First-principles data

DFT (r2SCAN) run on wurtzite InN in No. 186, point defect Hf_In, site fraction 1/18 (remark: doubtful) finished: substitution energy = -3.57 eV
MACE-MPA-0 (machine-learned potential) run on Hf6CN5 in C2/m finished: formation energy = -1.73 eV per atom
DFT (r2SCAN) run on CoPd2Ni in P-6m2, Au substituting for Ni, 1 in 9 finished: density of states within about 0.4 eV of the Fermi level = 0.970 states/eV per atom, spin polarisation near the Fermi level = -70.73 %, net spin moment of the cell = 31.18 μB, largest spin moment on one atom = 2.232 μB
SCAN+rVV10 run on Ti3NbC2N2 in No. 6, point defect Sb_Nb (next to 4 C and 2 N), site fraction 1/4 finished: density of states within about 0.4 eV of the Fermi level = 0.355 states/eV per atom
DFT-PBEsol run on Ca2PtO4 in No. 65, point defect V_O^× (4-fold site), relative to the pure elements, supercell of 28 atoms finished: formation energy = 2.82 eV
hybrid DFT (HSE06) run on (0 0 1)-oriented Ag2Al surface in No. 15, 4.6 Å thick film finished: theoretical band gap = 0.00 eV
r2SCAN+rVV10 run on Ni6In2C in Fm-3m finished: density of states within about 0.2 eV of the Fermi level = 0.632 states/eV per atom
DFT-PBEsol run on Y2O3 in No. 12 finished: volume = 13.3 Å³ per atom [experiment: Y2O3 (Ia-3): volume = 14.90 Å³/atom (295 K, diffraction)]
DFT (r2SCAN) run on ScZrIrAg in No. 216, point defect Sc_Ag^×, calculated in a cell of 32 atoms finished: mean outward shift of the defect site's first shell of neighbours = 0.051 Å, largest shift of a host atom = 0.081 Å
BEEF-vdW run on ordered Cd0.8Zn0.2Se0.4Te0.6 in No. 44 (remark: doubtful: it includes the strain energy of another functional's geometry) finished: formation energy = -0.50 eV per atom
HISS run on Cs2InCrI6 in No. 225 (remark: not the ground state) finished: largest spin moment on one atom = 3.436 μB
hybrid DFT (HSE06) run on Sc3Pd2 in No. 123 (remark: doubtful: it includes the strain energy of another functional's geometry) finished: formation energy = -0.81 eV per atom